DFT results

compound & space group & case & functional & result & experiment \\
\hline
NaVO2F2 & P2/c & - & DFT-r2SCAN & atomic volume 12.2 Å^3/atom & NaVO2F2 (P21): volume = 12.96 Å³/atom (diffraction) \\
LiInCr4S8 & F-43m & - & DFT-r2SCAN & magnetic moment per atom 0.86 μB per atom & - \\
CuIn2AsS2 & I-4m2 & - & r2SCAN+rVV10 & bulk modulus K 70 GPa & - \\
cobalt osmium sulfide (CoOsS4) & P21/c & - & DFT-r2SCAN & atomic volume 14.6 Å^3/atom & - \\
scandium silver sulfide (Sc3AgS) & Pnma & (103)-oriented surface & DFT-r2SCAN & WF 3.47 eV & - \\
calcium gallium nitride (Ca3GaN3) & P63/m & - & DFT-HSE06 & highest principal lattice thermal conductivity at 300 K from the Peierls–Boltzmann equation with the HSE06 hybrid functional 8.42 W m⁻¹ K⁻¹ & - \\
Y6C3Te2(0001) & R-3m & - & DFT-r2SCAN & WF 3.54 eV & - \\
copper indium gallium selenide (Cu3In2GaSe6) & C2 & - & DFT-HSE06 & formation energy from the elements -0.60 eV atom⁻¹ & - \\
Y2NS & R-3m & - & DFT-r2SCAN & modulus of rigidity (G) 84 GPa; Young's modulus E 207 GPa & - \\
InRhO3 perovskite & - & - & DFT-r2SCAN & ε_elec from r2SCAN 8.55 & - \\
monoclinic Ga2S3 & - & - & ensemble Monte Carlo (on r2SCAN's valleys corrected by HSE06) & mean electron velocity over the first 50 nm of travel (E = 100 kV/cm) 1.61 10⁷ cm/s; electron v_d (100 kV/cm) 1.31 10⁷ cm/s & - \\
Ti2Mn intermetallic & I4/mmm & double counting: fixed, bands: r2scan, kelvin: 600, wavelength: 5000 & r2SCAN+DMFT at 600 K with a fixed double counting & E_g from paramagnetic DMFT optics 0.0 eV; DMFT reflectance at 5000 nm 91 %; α(5000 nm) from DMFT 35.5 per μm; DMFT optical spectral weight below 0.5 eV relative to band theory 90 %; DMFT solar absorptance of a flat surface 41.5 %; DMFT luminous transmittance of a 10 nm thick metallic film 13 % & - \\
CuPt-ordered GaAlAs2 & R3m & - & r2SCAN+rVV10 & D_calc 4.53 g cm⁻³; E_compound − E_competing phases 4 meV atom⁻¹; cohesive energy per atom 3.74 eV atom⁻¹ & - \\
sodium cadmium phosphide (NaCd4P3) & R-3m & (10-11)-oriented surface & r2SCAN+rVV10 & specific surface energy 0.69 J/m^2 & - \\
Ga4SiSb2Te & I-42m & - & r2SCAN+rVV10 & lattice thermal conductivity along the most conductive direction at 300 K (BTE, r2SCAN) 13.92 W m⁻¹ K⁻¹ & - \\
ordered Ga0.25Al0.75As & P-43m & - & DFT-r2SCAN & lattice thermal conductivity along the most conductive direction at 300 K (BTE, r2SCAN) 48.48 W m⁻¹ K⁻¹ & - \\